Within LDA, MgZn2O3 [P3m1] (biaxially strained by -0.75% in the (10-10) plane) is found to have an electron effective mass m* of 0.24 m₀. Within r2SCAN+rVV10, ScBaPI2 [P-6m2] (under 6 GPa pressure) is found to have a computed direct band gap of 0.907 eV. MgZn7O8 [P3m1] (biaxially strained by -1% in the (0001) plane) was studied in GGA-PBEsol, where its hole eff. mass (directional harmonic avg.) equals 0.568 m₀, its strain energy equals 1.739 meV per atom and its avg. in-plane stress (+ = tension) equals -2.185 GPa. Within SevenNet-0 (machine-learned potential), Mn3ZnF8 [P-42m] (under uniaxial strain of +2.4% in the [001] direction) is found to have an atomic volume of 12.3 A^3/atom. gold(I) bromide (AuBr) [P4_2/ncm] (under uniaxial strain of +2% in the [100] direction) was studied in GW (G0W0@PBEsol), where its computed band gap E_g equals 2.52 eV. Within GGA-PBEsol, hexagonal diamond Si [P63/mmc] (+1.6% uniaxial strain along [0001]) is found to have a computed band gap E_g of 0.37 eV. In experiments on unstrained Si (4-layer polytype, P63/mmc), the band gap is 1.2 eV (optical transmission). SrNbO3 [Pm-3m] was studied in LDA (remark: doubtful; without LO-TO splitting), where its top zone-centre optical mode equals 650 cm-1. Within GGA-PBE, Na2TaNbO6 [R3] is found to have a mass density of 5.628 g/cc, a mean nearest-neighbour (NN) spacing of 2.026 angstrom, an a-axis lattice constant of 5.544 angstrom, a c lattice constant of 13.82 angstrom and an average distance from the Na site to its 6 nearest neighbors of 2.522 angstrom.